Simulation summary

With mBJ, we obtain for CsRbPdH4 [I-4m2, #119] a computed band gap Eg of 3.67 eV.

With PBEsol, we obtain for CaIrIn [Pnma, #62] (remark: without LO-TO splitting) a maximum zone-center phonon frequency (no LO-TO splitting) of 207 1/cm.

Calculations on WPtNi2Ge2 [P4mm, #99] with HISS yield a near-Fermi-level density of states (DOS, window half-width ≈ 0.2 eV) of 0.353 states/eV per atom.

In experiments on C29H23OP (Cc), the volume is 10.57 Å³/atom (273 K, diffraction). With PET-OMAD-S+D3(BJ) (machine-learned potential), we obtain for C29H23OP [Cc, #9] (remark: doubtful: the cell isn't fully relaxed) an average volume per atom of 9.7 A^3/atom.

With rev-vdW-DF2, we obtain for GePoTe [P2_1/m, #11] (remark: doubtful) a near-Fermi-level density of states (DOS, window half-width ≈ 0.2 eV) of 0.412 states/eV per atom.

Calculations on GaB4P4Sb [Imm2, #44] with LDA (remark: doubtful: it includes the strain energy of another functional's geometry) yield an E_form of -0.11 eV/atom.

With r2SCAN+D3(BJ), we obtain for TaSe5 [Cmcm, #63] (+0.5% biaxial strain in the (100) plane) a near-Fermi-level density of states (DOS, window half-width ≈ 0.4 eV) of 0.330 states/eV per atom, an E_strain of 0.272 meV atom⁻¹ and an average in-plane normal stress (+ tensile, − compressive) of 0.323 GPa.

With MACE-MPA-0 (machine-learned potential), we obtain for hexagonal La2O2S (+1.5% biaxial strain in the (0001) plane) an E_strain of 4.200 meV atom⁻¹ and an average in-plane normal stress (+ tensile, − compressive) of 2.188 GPa.

Calculations on TaVP2O10 [P4mm, #99] with PBEsol yield a median optical excitation energy of 6.001 eV.

With LDA, we obtain for C2H6Cl5SeTa [Cmc2_1, #36] (+2.25% shear strain between [001] and [100]) (remark: doubtful: the cell may not be fully relaxed) a mh* (harmonic average over directions) of 4.195 m_e.

Calculations on ScMnFe2C [P4/mmm, #123] with HSE06 yield a near-Fermi-level density of states (DOS, window half-width ≈ 0.2 eV) of 0.337 states/eV per atom, a spin polarization near the Fermi level of -9.25 % and a largest on-site spin moment of 3.121 Bohr magnetons.

Calculations on K2Ru4As3P [Amm2, #38] with WC yield a near-Fermi-level density of states (DOS, window half-width ≈ 0.2 eV) of 0.534 states/eV per atom.

With WC, we obtain for WV2C [Cmcm] (remark: doubtful: it includes the strain energy of another functional's geometry) an E_form of -0.30 eV/atom.

Calculations on MnCo4Al5 [P4/mmm, #123] with r²SCAN (remark: doubtful: it includes the strain energy of another functional's geometry) yield an E_form of -0.49 eV/atom.

With optPBE-vdW, we obtain for BiVO4 [Cmcm, #63] an electron effective mass of 1.08 m_e.

With PET-MAD-S 1.6 (machine-learned potential), we obtain for Ti4GeC2P [P-6m2] a softest optical mode frequency at q = 0 (negative if unstable) of 101.1 1/cm.

Calculations on KInCl3 [R3] with PET-MAD-S 1.6+D3(BJ) (machine-learned potential) yield an elastic stiffness c44 of 8.66 GPa, a VRH Poisson's ratio of 0.358, a longitudinal sound speed in the polycrystalline material of 3.137 km/s, a S-wave velocity of the polycrystalline material of 1.475 km/s and a θD^el of 158.2 K.

With r²SCAN, we obtain for NiAg8In5 [Amm2, #38] (-1.5% biaxial strain in the (001) plane) an average volume per atom of 18.3 A^3/atom.

With OFR2, we obtain for HfIrPd [Cmcm, #63] a near-Fermi-level density of states (DOS, window half-width ≈ 0.2 eV) of 0.548 states/eV per atom.

Experimentally, unstrained Sr3V2O8 (R-3m) has a band gap of 3.45 eV (powder, 295 K, UV-visible diffuse reflectance). Calculations on Sr3V2O8 [R-3m] (-1.5% biaxial strain in the (0001) plane) with B1WC yield a computed band gap Eg of 5.24 eV.

With LDA, we obtain for ordered GaSe0.5S0.5 [R3m, #160] a softest optical mode frequency at q = 0 (negative if unstable) of 63.76 1/cm.

Calculations on Be2NiPdO6 [R3, #146] with r²SCAN (remark: doubtful) yield a mh* (harmonic average over directions) of 2.785 m_e.

Calculations on VCu2Ge [I4/mmm, #139] (-2% uniaxial strain along [110]) with r²SCAN yield a near-Fermi-level density of states (DOS, window half-width ≈ 0.2 eV) of 0.846 states/eV per atom, an average Fermi velocity of 3.361 10⁵ m/s, an E_strain of 4.795 meV atom⁻¹ and a tension-positive uniaxial stress of -5.849 GPa.

With AM05, we obtain for RbMg4Sb3 [P4/mmm, #123] (remark: doubtful) a one-third of the trace of the high-frequency dielectric tensor of 8.991 and a zero-frequency electronic refractive index (directional average) of 2.999.